PBE gives NiTi7Si8 [Cm] a formation energy per atom of -0.64 eV per atom.
r2SCAN predicts that Mg7HgS6Se2 [Cm] (remark: doubtful: it includes the strain energy of another functional's geometry) has a formation energy per atom of -1.44 eV per atom.
PBEsol+SOC predicts that D022 Al3V has a formation energy per atom of -0.29 eV per atom. In experiments on it, the formation enthalpy is -111 kJ/mol (at 298 K, by calorimetry).
r2SCAN gives Sn5S2Se3 [C2/m] a formation energy per atom of -0.40 eV per atom.